Relaxed structures from a DFT study of Li on Te's site in TeO2 (P41212)

They can include metastable forms and reference structures, such as a clean host or a free molecule. Learned potentials proposed many of the starting structures, and made any amorphous part.

A periodic cell (LiO32Te15, charge -3), relaxed in r2SCAN with forces of up to 0.27 eV/Å left:
48
Lattice="-9.6885 0 0 0 -9.6885 0 -4.8443 -4.8443 7.7035" pbc="T T T"
Li -9.298 -9.304 0.002
Te -9.546 -4.759 0.008
Te -4.689 -4.688 0.002
O -8 -1.219 0.434
O -8.078 -6.08 0.544
O -3.085 -6.002 0.511
O -3.083 -1.118 0.513
O -4.179 -8.399 1.377
O -9.007 -3.644 1.426
O -4.105 -3.551 1.377
O -8.999 -8.45 1.687
Te -7.459 -2.254 1.843
Te -2.527 -7.172 1.891
Te -2.511 -2.217 1.927
Te -7.59 -7.293 1.961
O -6.131 -10.309 2.446
O -10.835 -5.585 2.402
O -6.048 -5.437 2.405
O -11.059 -10.311 2.533
O -3.745 -11.459 3.292
O -8.603 -11.441 3.268
O -3.611 -6.58 3.299
O -8.429 -6.517 3.505
Te -4.979 -4.947 3.842
Te -9.791 -9.823 3.862
Te -4.987 -9.831 3.853
Te -9.799 -4.954 3.85
O -11.363 -3.584 4.199
O -6.616 -8.589 4.411
O -11.423 -8.455 4.406
O -6.596 -3.758 4.437
O -5.468 -6.216 5.171
O -5.464 -10.975 5.26
O -10.281 -10.892 5.301
O -10.429 -5.99 5.3
Te -12.138 -12.432 5.742
Te -12.014 -7.371 5.815
Te -7.064 -7.356 5.777
Te -7.1 -12.301 5.86
O -13.295 -4.155 6.017
O -13.243 -9.022 6.326
O -8.397 -8.95 6.329
O -8.49 -4.161 6.277
O -10.926 -12.923 7.16
O -10.845 -7.928 7.195
O -5.965 -7.927 7.191
O -6.065 -12.844 7.269
Te -9.604 -14.391 7.694

A periodic cell (LiO32Te15, charge -1), relaxed in r2SCAN with forces of up to 0.16 eV/Å left:
48
Lattice="-9.6885 0 0 0 -9.6885 0 -4.8443 -4.8443 7.7035" pbc="T T T"
Te -9.511 -4.758 0.013
O -8.058 -1.115 0.406
O -3.066 -5.997 0.459
O -3.232 -1.234 0.483
O -8.22 -6.264 0.75
O -4.206 -8.375 1.331
O -4.204 -3.66 1.352
O -8.953 -3.636 1.422
Te -7.506 -2.146 1.809
Te -2.553 -7.166 1.862
Te -2.679 -2.36 1.881
Te -7.389 -7.133 2.217
O -10.842 -5.575 2.41
O -6.197 -10.257 2.458
O -1.588 -10.343 2.451
O -6.075 -5.679 2.479
O -9.073 -8.742 2.558
O -3.88 -11.581 3.276
O -8.697 -11.342 3.252
O -3.598 -6.633 3.326
Te -9.973 -9.885 3.664
O -8.377 -6.42 3.655
Te -4.989 -9.87 3.841
Te -9.833 -4.897 3.849
Te -4.94 -4.963 3.923
O -11.354 -3.452 4.152
O -11.197 -8.407 4.302
O -6.502 -8.435 4.372
O -6.552 -3.776 4.396
O -5.521 -10.937 5.282
O -10.227 -10.716 5.276
O -5.391 -6.128 5.324
O -10.523 -5.909 5.296
Te -12.191 -12.418 5.699
Te -11.94 -7.409 5.763
Te -7.03 -7.338 5.827
O -3.665 -4.181 5.816
Te -7.078 -12.369 5.871
O -8.353 -8.948 6.231
O -8.491 -4.211 6.262
O -13.103 -9.111 6.373
O -10.964 -12.914 7.067
O -10.761 -7.894 7.139
O -6.018 -12.952 7.242
O -5.922 -7.986 7.202
Li -14.305 -4.682 7.369
Te -9.511 -9.569 7.57
Te -9.64 -14.397 7.67

A periodic cell (LiO32Te15, charge -2, atomic moments summing to 0.9 μB), relaxed in r2SCAN with forces of up to 0.27 eV/Å left:
48
Lattice="-9.6885 0 0 0 -9.6885 0 -4.8443 -4.8443 7.7035" pbc="T T T"
O -7.978 -1.202 0.385
O -3.103 -6.02 0.493
O -3.163 -1.209 0.491
O -8.232 -6.277 0.666
O -4.173 -8.432 1.368
O -8.967 -3.672 1.413
O -4.151 -3.627 1.4
Te -7.463 -2.231 1.814
Te -2.566 -7.182 1.889
Te -2.571 -2.271 1.917
O -9.028 -8.634 2.019
Te -7.541 -7.292 2.119
O -11.136 -10.283 2.433
O -6.148 -10.311 2.448
O -10.871 -5.583 2.427
O -6.155 -5.574 2.477
O -8.655 -11.378 3.199
O -3.768 -11.493 3.309
O -3.673 -6.618 3.294
O -8.461 -6.551 3.604
Te -9.847 -9.787 3.704
Te -4.994 -9.85 3.851
Te -5.013 -4.984 3.855
Te -9.836 -4.934 3.857
O -11.363 -3.55 4.18
O -11.337 -8.376 4.319
O -6.596 -8.522 4.376
O -6.592 -3.742 4.413
O -10.386 -10.815 5.186
O -5.504 -10.948 5.277
O -5.462 -6.17 5.257
O -10.492 -5.929 5.33
Te -12.109 -12.4 5.734
Te -11.98 -7.378 5.8
Te -7.058 -7.36 5.805
Te -7.106 -12.332 5.873
O -13.289 -4.109 6.007
O -8.362 -8.984 6.312
O -8.466 -4.215 6.271
O -13.144 -9.103 6.368
O -10.866 -12.874 7.113
O -5.926 -7.973 7.177
O -10.783 -7.91 7.154
O -6.056 -12.878 7.273
Li -14.195 -14.159 7.642
Te -9.622 -14.402 7.674
Te -14.387 -9.618 7.7
Te -9.524 -9.559 7.663

A periodic cell (LiO32Te15, charge -1), relaxed in r2SCAN with forces of up to 0.16 eV/Å left:
48
Lattice="-9.6885 0 0 0 -9.6885 0 -4.8443 -4.8443 7.7035" pbc="T T T"
Te -4.727 -9.496 0.017
Te -9.523 -4.782 0.067
Te -4.694 -4.648 0.165
Li -9.616 -9.513 0.497
O -8.099 -1.151 0.516
O -3.099 -1.055 0.538
O -3.008 -5.883 0.603
O -8.042 -6.106 0.664
O -4.242 -8.229 1.344
O -9.024 -3.637 1.479
O -4.091 -3.483 1.509
Te -7.492 -2.221 1.867
Te -2.458 -2.177 1.905
O -9.014 -8.474 1.953
Te -7.546 -7.332 2.032
Te -2.529 -7.073 1.971
O -10.89 -10.239 2.377
O -10.71 -5.677 2.437
O -5.835 -5.388 2.441
O -6.05 -10.354 2.454
O -8.567 -11.388 3.36
O -3.528 -11.312 3.368
O -3.523 -6.332 3.433
O -8.24 -6.477 3.583
Te -9.768 -9.78 3.819
Te -4.995 -9.816 3.901
Te -9.707 -4.977 3.888
Te -5.015 -5.116 4.055
O -11.236 -3.527 4.068
O -11.457 -8.44 4.396
O -6.703 -8.71 4.463
O -6.479 -3.849 4.466
O -3.877 -4.183 5.135
O -10.504 -10.914 5.244
O -5.383 -11.036 5.271
O -5.457 -6.414 5.279
O -10.387 -6.001 5.316
Te -11.961 -12.236 5.508
Te -6.959 -12.354 5.922
Te -7.167 -7.501 5.853
Te -11.982 -7.39 5.862
O -8.452 -4.108 6.302
O -13.196 -9.038 6.4
O -8.473 -9.02 6.388
O -11.081 -13.074 6.966
O -5.925 -12.916 7.319
O -6.043 -8.053 7.253
O -10.82 -7.903 7.271

A periodic cell (LiO32Te15, charge -3), relaxed in r2SCAN with forces of up to 0.30 eV/Å left:
48
Lattice="-9.6885 0 0 0 -9.6885 0 -4.8443 -4.8443 7.7035" pbc="T T T"
Te -9.548 -4.763 0.014
Te -4.686 -4.699 0.005
O -7.949 -1.239 0.42
O -8.07 -6.084 0.541
O -3.074 -6.003 0.511
O -3.082 -1.124 0.52
O -4.174 -8.397 1.376
O -8.998 -3.644 1.423
O -4.098 -3.561 1.38
O -9.001 -8.448 1.676
Te -2.523 -7.179 1.889
Te -7.441 -2.266 1.851
Te -2.514 -2.224 1.933
Te -7.588 -7.3 1.96
O -6.119 -10.312 2.447
O -10.834 -5.586 2.41
O -6.043 -5.44 2.407
O -11.068 -10.312 2.546
O -3.747 -11.473 3.3
O -8.6 -11.437 3.255
O -3.613 -6.584 3.294
O -8.428 -6.522 3.503
Te -4.972 -4.961 3.845
Te -9.791 -9.82 3.866
Te -4.984 -9.84 3.861
Te -9.798 -4.961 3.86
O -11.371 -3.604 4.214
O -6.613 -8.6 4.418
O -11.418 -8.465 4.425
O -6.593 -3.77 4.448
O -5.461 -6.23 5.173
O -5.464 -10.982 5.269
O -10.263 -10.901 5.301
O -10.418 -6.001 5.311
Te -12.139 -12.433 5.751
Te -12.014 -7.375 5.83
Te -7.062 -7.363 5.779
Te -7.11 -12.308 5.856
O -13.311 -4.138 6.034
O -13.248 -9.024 6.329
O -8.398 -8.951 6.332
O -8.494 -4.165 6.278
O -10.927 -12.927 7.169
O -10.843 -7.946 7.205
O -5.966 -7.936 7.196
O -6.087 -12.843 7.281
Te -9.605 -14.393 7.701
Li -14.221 -14.073 7.689

A periodic cell (LiO32Te15, charge -1), relaxed in r2SCAN with forces of up to 0.18 eV/Å left:
48
Lattice="-9.6885 0 0 0 -9.6885 0 -4.8443 -4.8443 7.7035" pbc="T T T"
Te -9.503 -4.758 0.008
O -8.054 -1.135 0.39
O -3.074 -6.016 0.466
O -3.235 -1.248 0.473
O -8.227 -6.264 0.754
O -4.202 -8.394 1.343
O -4.189 -3.676 1.358
O -8.953 -3.647 1.428
Te -7.515 -2.148 1.815
Te -2.556 -7.17 1.879
Te -2.68 -2.357 1.884
Te -7.403 -7.141 2.221
O -10.867 -5.57 2.425
O -6.219 -10.255 2.469
O -1.625 -10.319 2.467
O -9.068 -8.753 2.548
O -6.089 -5.685 2.497
O -8.727 -11.347 3.24
O -3.898 -11.59 3.268
O -3.614 -6.647 3.34
Te -9.986 -9.876 3.659
O -8.401 -6.433 3.656
Te -4.988 -9.87 3.835
Te -9.835 -4.891 3.847
Te -4.946 -4.957 3.922
O -11.333 -3.423 4.15
O -11.165 -8.37 4.301
O -6.48 -8.406 4.369
O -6.554 -3.756 4.382
O -5.521 -10.922 5.286
O -10.242 -10.697 5.276
O -10.529 -5.88 5.311
O -5.402 -6.082 5.361
Te -12.182 -12.416 5.703
Te -11.925 -7.397 5.774
Te -7.029 -7.334 5.834
O -13.324 -4.196 5.793
Te -7.076 -12.371 5.876
O -8.323 -8.967 6.243
O -8.484 -4.212 6.264
O -13.081 -9.113 6.383
O -10.948 -12.901 7.068
O -10.731 -7.885 7.135
O -6.002 -12.971 7.226
O -5.902 -7.967 7.2
Li -4.65 -4.784 7.264
Te -9.502 -9.574 7.57
Te -9.64 -14.396 7.668

A periodic cell (LiO32Te15, charge -1), relaxed in r2SCAN with forces of up to 0.17 eV/Å left:
48
Lattice="-9.6885 0 0 0 -9.6885 0 -4.8443 -4.8443 7.7035" pbc="T T T"
Te -4.744 -9.489 0.002
Te -9.537 -4.791 0.032
Te -4.717 -4.658 0.134
Li -9.396 -9.381 0.179
O -8.072 -1.17 0.435
O -3.128 -1.051 0.502
O -8.042 -6.096 0.639
O -3.042 -5.9 0.575
O -4.263 -8.24 1.353
O -9.042 -3.629 1.43
O -4.092 -3.485 1.452
Te -7.512 -2.225 1.821
O -8.992 -8.508 1.851
Te -2.483 -2.164 1.874
Te -7.557 -7.33 2.007
Te -2.553 -7.071 1.955
O -6.086 -10.352 2.419
O -10.988 -10.215 2.397
O -10.733 -5.666 2.403
O -5.841 -5.37 2.461
O -8.621 -11.384 3.285
O -3.597 -11.347 3.327
O -3.52 -6.301 3.43
O -8.301 -6.504 3.552
Te -9.794 -9.771 3.768
Te -5.016 -9.823 3.86
Te -9.733 -4.978 3.861
Te -5.022 -5.119 4.081
O -11.288 -3.547 4.058
O -6.737 -8.725 4.426
O -11.462 -8.431 4.381
O -6.484 -3.843 4.475
O -5.402 -11.031 5.245
O -10.493 -10.921 5.215
O -3.909 -4.248 5.244
O -5.494 -6.448 5.258
O -10.402 -5.988 5.301
Te -11.961 -12.212 5.492
Te -7.204 -7.528 5.825
Te -12 -7.385 5.843
Te -6.981 -12.323 5.902
O -8.505 -9.057 6.34
O -8.48 -4.07 6.296
O -13.215 -9.04 6.364
O -11.114 -13.044 6.968
O -6.086 -8.087 7.226
O -10.834 -7.909 7.243
O -5.949 -12.867 7.308

A periodic cell (LiO64Te31, charge -3), relaxed in r2SCAN with forces of up to 0.13 eV/Å left:
96
Lattice="0 9.6885 -7.7035 9.6885 0 -7.7035 -9.6885 0 -7.7035" pbc="T T T"
O -1.358 9.013 -20.675
O 1.093 7.939 -19.826
Te -0.13 9.529 -19.358
Te 4.655 9.538 -19.279
O -1.722 5.982 -18.738
O -0.702 8.418 -17.892
O 4.113 8.4 -17.878
Te 2.528 7.069 -17.34
Te -2.241 7.151 -17.341
O -3.549 5.516 -16.8
O 1.27 5.459 -16.783
O -1.129 6.633 -15.923
O 3.669 6.581 -15.919
Te 0.131 4.923 -15.376
Te -4.689 4.999 -15.408
O -8.039 8.434 -14.982
O 1.574 3.574 -14.863
O -3.091 3.692 -14.877
O 1.718 8.495 -14.883
O 6.536 8.505 -14.903
O -3.057 8.558 -14.894
O -4.173 6.139 -14.016
O 0.681 6.064 -13.975
O 5.525 6.089 -14.016
O 0.639 1.205 -13.693
Te -7.472 7.411 -13.581
Te -2.527 2.51 -13.523
Te -2.539 7.449 -13.475
Te 2.274 7.378 -13.466
Te 7.115 7.405 -13.482
Te 2.068 2.37 -13.449
O -1.195 4.104 -12.976
O 3.588 4.279 -13.004
O -6.159 9.031 -12.994
O 3.6 8.991 -13.005
O -6.106 4.107 -12.95
O -1.275 8.989 -12.923
O -3.64 3.084 -12.1
O 5.949 3.075 -12.083
O 1.179 7.923 -12.052
O 5.968 7.883 -12.068
O -3.71 7.967 -12.081
O 1.224 3.183 -11.922
Te 4.657 4.738 -11.584
Te 4.687 9.568 -11.574
Te -4.952 4.658 -11.53
Te -0.122 4.688 -11.54
Te -0.161 9.559 -11.458
O -6.506 1.226 -11.192
O -1.765 1.182 -11.061
O 3.046 1.148 -11.041
O -6.613 5.953 -11.031
O -1.807 5.97 -11.047
O 3.085 6.053 -11.013
O 4.106 3.586 -10.163
O 9.029 3.534 -10.118
O -5.413 3.591 -10.108
O -0.699 3.602 -10.107
O -0.678 8.333 -10.141
O 4.104 8.496 -10.137
Te -7.32 2.069 -9.664
Te -2.31 2.275 -9.646
Te 2.554 2.304 -9.634
Te -2.284 7.114 -9.63
Te 2.511 7.164 -9.589
Te 7.41 2.219 -9.531
O 6.036 0.619 -9.16
O -3.623 0.681 -9.137
O 1.265 0.656 -9.1
O -3.599 5.524 -9.097
O 1.256 5.516 -9.084
O -6.114 1.575 -8.253
O -1.192 1.72 -8.23
O 3.687 1.749 -8.229
O -1.183 6.535 -8.211
O 3.694 6.6 -8.236
O 8.435 1.654 -8.131
Te -4.766 0.131 -7.738
Te 0.13 0.13 -7.705
Te 4.952 0.109 -7.715
Li -9.358 0.327 -7.704
Te -4.734 4.955 -7.705
Te 0.11 4.952 -7.696
O -3.11 3.667 -7.194
O 1.748 3.685 -7.181
O -4.231 1.269 -6.33
O 0.656 1.263 -6.308
O 5.516 1.254 -6.325
O 0.619 6.034 -6.249
Te -2.622 2.528 -5.772
Te 2.303 2.554 -5.774
O -1.293 4.114 -5.235
O 1.145 3.046 -4.369
Te -0.153 4.656 -3.835
O -1.748 1.097 -3.287
O 1.205 0.638 -1.716

A periodic cell (LiO64Te31, charge -1), relaxed in r2SCAN:
96
Lattice="0 9.6885 -7.7035 9.6885 0 -7.7035 -9.6885 0 -7.7035" pbc="T T T"
O -1.602 8.987 -20.709
O 0.983 8.076 -19.796
Te -0.341 9.491 -19.474
Te 4.642 9.57 -19.284
O -1.706 6.05 -18.745
O 4.031 8.479 -17.878
O -0.668 8.624 -17.862
Te -2.316 7.083 -17.3
Te 2.52 7.064 -17.341
O -3.592 5.568 -16.844
O 1.361 5.384 -16.694
O -1.098 6.612 -15.962
O 3.736 6.582 -15.981
Te -4.747 5.04 -15.406
Te 0.126 4.92 -15.347
O -8.127 8.603 -14.961
O -3.118 3.733 -14.9
O 6.387 8.37 -14.928
O 1.722 8.493 -14.93
O -3.024 8.566 -14.918
O 1.427 3.415 -14.672
O 5.413 5.959 -14.012
O 0.692 6.065 -13.961
O -4.218 6.173 -14.04
Te -7.546 7.565 -13.589
Te -2.563 2.558 -13.537
Te 6.943 7.26 -13.509
Te 2.278 7.412 -13.478
Te -2.537 7.496 -13.453
Te 2.211 2.544 -13.185
O -6.116 4.138 -12.951
O 3.522 4.08 -12.969
O 3.555 9.047 -13.03
O -6.218 9.125 -12.983
O -1.221 4.161 -12.939
O -1.297 8.988 -12.906
O 0.561 0.987 -12.845
O -3.673 3.095 -12.1
O 5.931 3.082 -12.127
O 5.814 7.749 -12.082
O 1.183 7.932 -12.056
O -3.771 8.008 -12.107
O 1.257 3.34 -11.782
Te -4.952 4.717 -11.561
Te 4.67 4.696 -11.574
Te 4.697 9.546 -11.61
Te -0.202 4.829 -11.507
Te -0.143 9.608 -11.471
O -6.398 1.305 -11.207
O -1.556 1.27 -11.132
O 3.078 1.32 -11.058
O -6.631 6.003 -11.077
O 3.095 6.028 -11.054
O -1.83 6.099 -11.069
O 4.073 8.513 -10.161
O 4.165 3.637 -10.115
O 9.011 3.56 -10.103
O -5.395 3.701 -10.084
O -0.772 3.727 -10.077
O -0.655 8.427 -10.092
Te -7.274 2.078 -9.69
Te -2.254 2.302 -9.66
Te 2.504 7.159 -9.65
Te 2.525 2.35 -9.572
Te -2.29 7.208 -9.608
Te 7.425 2.199 -9.516
O -3.563 0.677 -9.174
O 1.305 0.697 -9.167
O 6.055 0.603 -9.148
O 1.245 5.54 -9.094
O -3.539 5.552 -9.113
O -6.083 1.565 -8.286
O -1.13 1.765 -8.268
O 3.694 1.795 -8.202
O -1.175 6.616 -8.214
O 3.66 6.632 -8.249
O 8.478 1.608 -8.142
Te -4.724 0.133 -7.779
Te 0.166 0.145 -7.758
Te -4.751 4.921 -7.838
Te 4.923 0.125 -7.725
Te 0.105 5.017 -7.686
O -3.088 3.644 -7.271
O 1.731 3.734 -7.153
O -4.219 1.279 -6.362
O 0.689 1.27 -6.358
O 5.549 1.241 -6.334
O 0.612 6.127 -6.255
Te -2.619 2.538 -5.813
Te 2.298 2.576 -5.775
O -1.305 4.132 -5.238
O 1.129 3.041 -4.359
Te -0.145 4.636 -3.841
O -1.734 1.123 -3.299
O 1.233 0.634 -1.862
Li 0.18 0.144 -0.353

A periodic cell (LiO64Te31, charge -2, atomic moments summing to 0.8 μB), relaxed in r2SCAN with forces of up to 0.14 eV/Å left:
96
Lattice="0 9.6885 -7.7035 9.6885 0 -7.7035 -9.6885 0 -7.7035" pbc="T T T"
O -1.395 9.048 -20.731
O 1.113 8.077 -19.83
Te -0.156 9.588 -19.46
Te 4.671 9.571 -19.277
O -1.691 6.02 -18.75
O -0.736 8.524 -17.94
O 4.083 8.452 -17.884
Te 2.548 7.068 -17.316
Te -2.209 7.169 -17.345
O -3.517 5.564 -16.801
O 1.388 5.389 -16.686
O -1.027 6.66 -15.972
O 3.748 6.617 -15.935
O -5.979 6.651 -15.934
Li 0.298 0.347 -15.429
Te 0.131 4.936 -15.357
Te -4.671 5.054 -15.409
O -8.01 8.527 -14.987
O -3.08 3.737 -14.873
O 1.727 8.484 -14.9
O 6.497 8.461 -14.915
O -2.997 8.58 -14.91
O 1.415 3.384 -14.744
O 5.52 6.04 -13.995
O -4.161 6.185 -14.013
O 0.723 6.036 -13.946
Te -7.446 7.502 -13.592
Te -2.527 2.55 -13.519
Te 2.295 7.403 -13.458
Te 7.081 7.378 -13.484
Te -2.515 7.493 -13.464
O 0.606 1.08 -13.311
Te 2.122 2.417 -13.272
O 3.515 4.185 -12.966
O 3.591 9.027 -13.008
O -6.14 9.097 -13.009
O -6.101 4.145 -12.938
O -1.198 4.149 -12.931
O -1.26 9.025 -12.91
O -3.652 3.096 -12.098
O 5.951 3.094 -12.113
O 1.186 7.939 -12.054
O 5.954 7.881 -12.067
O -3.707 8.017 -12.084
O 1.224 3.223 -11.817
Te 4.643 4.722 -11.589
Te 4.693 9.597 -11.583
Te -4.934 4.696 -11.531
Te -0.144 4.784 -11.509
Te -0.135 9.598 -11.456
O -6.477 1.264 -11.18
O 3.048 1.232 -11.055
O -1.61 1.309 -11.134
O -1.785 6.052 -11.054
O -6.603 5.984 -11.034
O 3.101 6.07 -11.018
O 4.133 3.612 -10.141
O 9.041 3.568 -10.095
O -5.378 3.652 -10.086
O -0.712 3.718 -10.052
O -0.65 8.384 -10.12
O 4.122 8.527 -10.14
Te -2.247 2.324 -9.654
Te -7.286 2.093 -9.641
Te 2.556 2.338 -9.597
Te -2.256 7.182 -9.611
Te 2.531 7.194 -9.6
Te 7.44 2.228 -9.511
O 6.069 0.623 -9.154
O -3.552 0.703 -9.174
O 1.309 0.666 -9.124
O -3.539 5.547 -9.1
O 1.282 5.559 -9.069
O -6.047 1.606 -8.26
O -1.129 1.759 -8.256
O 3.715 1.776 -8.22
O -1.156 6.598 -8.201
O 8.465 1.66 -8.109
Te -4.709 0.162 -7.775
Te -4.702 4.953 -7.752
Te 0.167 0.144 -7.725
Te 4.962 0.128 -7.719
Te 0.139 5.01 -7.674
O -3.068 3.67 -7.235
O 1.759 3.725 -7.157
O -4.179 1.286 -6.35
O 0.699 1.269 -6.327
O 5.551 1.262 -6.329
O 0.656 6.111 -6.239
Te -2.595 2.549 -5.788
Te 2.325 2.587 -5.762
O -1.274 4.145 -5.229
O 1.15 3.054 -4.357
Te -0.129 4.664 -3.829
O -1.714 1.131 -3.28
O 1.232 0.673 -1.696

A periodic cell (LiO64Te31, charge -3), relaxed in r2SCAN:
96
Lattice="0 9.6885 -7.7035 9.6885 0 -7.7035 -9.6885 0 -7.7035" pbc="T T T"
O -1.344 9.003 -20.698
O 1.1 7.932 -19.841
Te -0.12 9.516 -19.376
O -1.713 5.958 -18.742
O -0.702 8.399 -17.916
O 4.112 8.386 -17.888
Te -2.231 7.138 -17.353
Te 2.532 7.052 -17.346
O 1.279 5.439 -16.784
O -3.54 5.495 -16.81
O -1.117 6.627 -15.934
O 3.675 6.569 -15.924
Li 0.284 0.329 -15.429
Te 0.129 4.908 -15.384
Te -4.68 4.989 -15.417
O -8.028 8.409 -15.006
O 1.564 3.538 -14.881
O -3.084 3.678 -14.884
O 1.719 8.478 -14.884
O 6.543 8.491 -14.913
O -3.044 8.552 -14.899
O 0.693 6.036 -13.978
O -4.174 6.127 -14.025
O 5.538 6.08 -14.025
O 0.649 1.171 -13.699
Te -7.467 7.395 -13.597
Te 2.069 2.347 -13.461
Te -2.523 2.498 -13.528
Te -2.53 7.439 -13.481
Te 2.283 7.36 -13.471
Te 7.124 7.391 -13.494
O -1.195 4.095 -12.985
O 3.604 4.275 -13.027
O -6.158 9.014 -13.011
O 3.614 8.97 -13.014
O -6.107 4.087 -12.947
O -1.269 8.964 -12.923
O -3.642 3.073 -12.11
O 5.957 3.059 -12.095
O 1.191 7.902 -12.055
O 5.989 7.87 -12.071
O -3.711 7.955 -12.092
O 1.229 3.172 -11.939
Te 4.662 4.727 -11.595
Te -5.034 9.519 -11.589
Te 4.694 9.549 -11.58
Te -4.943 4.646 -11.536
Te -0.119 4.675 -11.549
Te -0.149 9.547 -11.462
O 3.04 1.131 -11.057
O -1.772 1.167 -11.078
O -1.8 5.966 -11.058
O -6.611 5.938 -11.035
O 3.091 6.028 -11.021
O 4.105 3.562 -10.186
O 9.036 3.513 -10.121
O -5.393 3.582 -10.109
O -0.697 3.588 -10.12
O -0.668 8.326 -10.14
O 4.114 8.474 -10.145
Te -7.322 2.052 -9.676
Te -2.311 2.258 -9.662
Te 2.558 2.289 -9.647
Te -2.28 7.102 -9.637
Te 2.513 7.145 -9.599
Te 7.417 2.201 -9.54
O 6.043 0.6 -9.172
O -3.634 0.671 -9.153
O 1.271 0.634 -9.107
O -3.593 5.52 -9.106
O 1.263 5.499 -9.09
O -6.133 1.537 -8.257
O 3.7 6.58 -8.25
O -1.194 1.697 -8.247
O 3.697 1.735 -8.247
O -1.179 6.52 -8.219
O 8.435 1.63 -8.136
Te -4.765 0.108 -7.748
Te 0.133 0.114 -7.714
Te 4.959 0.095 -7.724
Te -4.724 4.946 -7.713
Te 0.113 4.937 -7.704
O -3.1 3.658 -7.205
O 1.755 3.677 -7.18
O 5.522 1.244 -6.337
O -4.234 1.262 -6.349
O 0.653 1.253 -6.322
O 0.618 6.022 -6.257
Te -2.619 2.512 -5.785
Te 2.309 2.538 -5.78
O -1.28 4.09 -5.242
O 1.153 3.021 -4.369
Te -0.148 4.636 -3.839
O 3.184 1.203 -3.494
O -1.739 1.084 -3.299
O 1.178 0.639 -1.738

A periodic cell (LiO32Te15, charge -1), relaxed in r2SCAN with forces of up to 0.16 eV/Å left:
48
Lattice="-9.6885 0 0 0 -9.6885 0 -4.8443 -4.8443 7.7035" pbc="T T T"
Te -9.506 -4.787 0.008
O -8.057 -1.148 0.39
O -3.064 -6.02 0.455
O -3.222 -1.254 0.467
O -8.223 -6.279 0.756
O -4.203 -8.4 1.32
O -4.193 -3.681 1.334
O -8.967 -3.656 1.419
Te -7.51 -2.174 1.8
Te -2.551 -7.191 1.856
Te -2.665 -2.379 1.863
Te -7.396 -7.169 2.215
O -1.567 -10.362 2.424
O -6.19 -10.288 2.443
O -10.841 -5.604 2.402
O -6.069 -5.721 2.48
O -9.049 -8.765 2.576
O -3.863 -11.598 3.263
O -8.688 -11.366 3.251
O -3.594 -6.665 3.327
Te -9.968 -9.912 3.658
O -8.373 -6.441 3.654
Te -4.979 -9.895 3.821
Te -9.832 -4.918 3.838
Te -4.939 -4.987 3.911
O -11.346 -3.471 4.133
O -11.191 -8.434 4.293
O -6.487 -8.439 4.349
O -6.55 -3.787 4.37
O -5.517 -10.956 5.264
O -10.249 -10.756 5.26
O -5.399 -6.122 5.341
O -10.524 -5.927 5.288
Te -12.186 -12.445 5.684
Te -11.934 -7.433 5.754
Te -7.034 -7.363 5.813
O -3.647 -4.22 5.784
Te -7.074 -12.392 5.856
O -8.353 -8.991 6.203
O -8.486 -4.236 6.245
O -13.092 -9.137 6.376
O -10.955 -12.937 7.05
O -10.747 -7.915 7.125
O -6.005 -12.986 7.214
O -5.926 -8.014 7.185
Li -4.658 -4.788 7.272
Te -9.506 -9.594 7.559
Te -9.636 -14.418 7.654

A periodic cell (LiO64Te31, charge -1), relaxed in r2SCAN:
96
Lattice="0 9.6885 -7.7035 9.6885 0 -7.7035 -9.6885 0 -7.7035" pbc="T T T"
O -1.574 9.004 -20.729
O 1.005 8.104 -19.79
Te -0.332 9.51 -19.479
Te 4.653 9.585 -19.293
O -1.688 6.066 -18.741
O 4.031 8.498 -17.888
O -0.663 8.64 -17.868
Te -2.292 7.106 -17.296
Te 2.534 7.072 -17.34
O -3.555 5.585 -16.826
O 1.39 5.387 -16.689
O -1.059 6.641 -15.969
O 3.761 6.604 -15.985
Te -4.731 5.061 -15.405
Te 0.145 4.929 -15.346
O -8.119 8.63 -14.962
O -3.105 3.748 -14.893
O 6.399 8.377 -14.939
O 1.733 8.503 -14.93
O -3.014 8.568 -14.925
O 1.428 3.414 -14.675
O 5.432 5.966 -14.012
O 0.715 6.066 -13.957
O -4.217 6.183 -14.03
Te -7.536 7.591 -13.591
Te -2.545 2.578 -13.53
Te 6.96 7.276 -13.513
Te 2.287 7.43 -13.472
Te -2.529 7.509 -13.455
Te 2.219 2.556 -13.184
O 3.53 4.1 -12.98
O -6.1 4.153 -12.95
O -6.207 9.145 -12.994
O 3.553 9.07 -13.023
O -1.208 4.183 -12.942
O -1.297 9.003 -12.908
O 0.577 1.018 -12.827
O -3.651 3.107 -12.094
O 5.932 3.102 -12.131
O 5.831 7.774 -12.094
O -3.77 8.025 -12.111
O 1.176 7.952 -12.061
O 1.274 3.37 -11.785
Te -4.942 4.734 -11.554
Te 4.677 4.713 -11.584
Te 4.71 9.57 -11.614
Te -0.184 4.848 -11.512
Te -0.139 9.63 -11.477
O -6.373 1.337 -11.21
O -1.553 1.282 -11.136
O 3.086 1.348 -11.067
O -6.613 6.019 -11.081
O -1.812 6.131 -11.072
O 3.096 6.054 -11.067
O 4.092 8.537 -10.163
O 9.024 3.581 -10.099
O -5.392 3.72 -10.081
O -0.76 3.746 -10.083
O 4.167 3.665 -10.121
O -0.652 8.473 -10.077
Te -7.26 2.091 -9.69
Te -2.239 2.321 -9.664
Te 2.522 7.181 -9.656
Te 2.536 2.368 -9.577
Te -2.285 7.227 -9.604
Te 7.438 2.222 -9.518
O 6.07 0.614 -9.152
O -3.549 0.699 -9.174
O 1.327 0.703 -9.172
O -3.517 5.561 -9.111
O 1.261 5.567 -9.085
O -6.066 1.585 -8.285
O -1.106 1.783 -8.28
O 3.685 6.652 -8.265
O 8.502 1.615 -8.161
O 3.717 1.818 -8.213
O -1.163 6.642 -8.217
Te -4.715 0.151 -7.786
Te 0.185 0.161 -7.76
Te -4.737 4.933 -7.839
Te 4.936 0.146 -7.73
Te 0.114 5.042 -7.68
O -3.078 3.65 -7.273
O 1.738 3.765 -7.143
O -4.203 1.284 -6.355
O 0.703 1.288 -6.362
O 5.569 1.25 -6.334
O 0.61 6.155 -6.25
Te -2.611 2.548 -5.812
Te 2.316 2.6 -5.774
O -1.297 4.145 -5.231
O 1.147 3.056 -4.355
Te -0.138 4.656 -3.839
O -1.732 1.159 -3.316
O 1.26 0.636 -1.886
Li 0.166 0.101 -0.422
